Simulation summary

In experiments on BiSe (Fm-3m), the volume is 26.87 Å³/atom (diffraction).
Task: estimate the PET-OMat-S (machine-learned potential) result for BiSe (P63/mmc, hexagonal).
Answer: cell volume per atom 28.1 Å^3/atom